First-principles data

PBE0 gives Pd(IO3)2 [Pbca] a volume of 16.2 A^3/atom. Experiment gives Pd(IO3)2 (Pbca) a volume of 14.76 Å³/atom (293 K, diffraction).
PBE+D3 predicts that orthorhombic Cs2CdSn3Se8 [P212121] has a volume of 33.2 A^3/atom. When it is measured, the volume is 33.44 Å³/atom (293 K, diffraction).
DFT-r2SCAN predicts that α-Cd3P2 [P42/nmc] has a volume of 23.8 A^3/atom. Experimentally, Cd3P2 (Pn-3m) has a volume of 22.25 Å³/atom (diffraction).
vdW-DF-cx predicts that Tl-2212 (Tl-2212) has a volume of 14.6 A^3/atom. As measured, it has a volume of 14.52 Å³/atom (diffraction).
revPBE gives aragonite calcium carbonate a volume of 12.2 A^3/atom. As measured, it has a volume of 11.35 Å³/atom (diffraction).
PBE+D3 predicts that tetragonal Rh2FeSn [I4/mmm] has a volume of 14.8 A^3/atom.
optB88-vdW gives Na3VB6O13 [P212121] a volume of 10.6 A^3/atom. Experiment gives it a volume of 10.77 Å³/atom (273 K, diffraction).
DFT (LDA) gives lanthanum hafnate pyrochlore a volume of 13.6 A^3/atom.
SCAN gives rhombohedral chromium tribromide (CrBr3) [R-3] a volume of 27.7 A^3/atom. Experimentally, it has a volume of 25.74 Å³/atom (diffraction).
r2SCAN+rVV10 predicts that monoclinic HgSb4S8 [C2/c] has a volume of 24.1 A^3/atom. Experimentally, HgSb4S8 (C2/c) has a volume of 24.23 Å³/atom (diffraction).
DFT-PBE gives FeSi-type cobalt monosilicide a volume of 10.9 A^3/atom.
BEEF-vdW predicts that monoclinic thallium gallium diselenide has a volume of 30.8 A^3/atom. In experiments on it, the volume is 28.00 Å³/atom (diffraction).
PBE+D3 predicts that double perovskite Ca2AlTaO6 has a volume of 11.1 A^3/atom.
DFT-PBE predicts that cubic perovskite calcium zirconate has a volume of 14.1 A^3/atom. In experiments on CaZrO3 (Pm-3m), the volume is 12.99 Å³/atom (diffraction).
PBE0 gives orthorhombic Ba3Dy2P4S16 [Pbcn] a volume of 25.5 A^3/atom. In the lab, it shows a volume of 24.72 Å³/atom (293 K, diffraction).
vdW-DF2 gives trigonal cesium antimony bromide (Cs3Sb2Br9) [P-3m1] a volume of 40.7 A^3/atom. As measured, Cs3Sb2Br9 (P-3m1) has a volume of 37.80 Å³/atom (diffraction).
vdW-DF2 gives rock-salt europium selenide [Fm-3m] a volume of 31.1 A^3/atom. Experiment gives it a volume of 29.66 Å³/atom (diffraction).
PET-OMATPES (a learned potential that was trained on r2SCAN), at its own relaxed structure and not DFT's gives AlB2-type yttrium diboride a volume of 12.2 A^3/atom. In the lab, it shows a volume of 11.98 Å³/atom (diffraction).
revTPSS predicts that β1-trinickel silicide has a volume of 10.3 A^3/atom.
PET-MAD (a learned potential that was trained on r2SCAN), at its own relaxed structure and not DFT's predicts that MoSi2-type Hf2Cu [I4/mmm] has a volume of 18.4 A^3/atom. As measured, it has a volume of 18.64 Å³/atom (diffraction).
BLYP gives cubic LaIn3 [Pm-3m] a volume of 29.9 A^3/atom.
BLYP gives orthorhombic ruthenium sesquisilicide (Ru2Si3) [Pbcn] a volume of 14.6 A^3/atom. Experiment gives it a volume of 13.45 Å³/atom (diffraction).
DFT-HSE06 gives MgCu2-type ScNi2 a volume of 13.6 A^3/atom. In experiments on it, the volume is 13.72 Å³/atom (diffraction).
OFR2 predicts that L21 Ni2TiGa has a volume of 12.3 A^3/atom. In experiments on it, the volume is 12.71 Å³/atom (diffraction).
r2SCAN0 predicts that CuAl2-type iron digermanide has a volume of 14.9 A^3/atom.
OFR2 gives spinel manganese thiochromite [Fd-3m] a volume of 17.7 A^3/atom. Measurements on it find a volume of 18.45 Å³/atom (diffraction).
AM05 predicts that full-Heusler Ni2VSn has a volume of 13.2 A^3/atom. In experiments on it, the volume is 13.74 Å³/atom (diffraction).
RPBE predicts that BiTaO4 [Pnna] has a volume of 14.9 A^3/atom. As measured, it has a volume of 13.72 Å³/atom (diffraction).
MS2 gives PbVO3Cl [Pnma] a volume of 15.9 A^3/atom.
r2SCAN+rVV10 predicts that trigonal platinum diselenide (PtSe2) [P-3m1] has a volume of 21.2 A^3/atom. Experiment gives it a volume of 20.18 Å³/atom (diffraction).
AM05 gives α-arsenic telluride a volume of 28.4 A^3/atom. Experiment gives As2Te3 (C2/m) a volume of 28.47 Å³/atom (diffraction).
DFT-PBE predicts that perovskite potassium copper fluoride [I4/mcm] has a volume of 14.2 A^3/atom. As measured, KCuF3 (I4/mcm) has a volume of 13.49 Å³/atom (diffraction).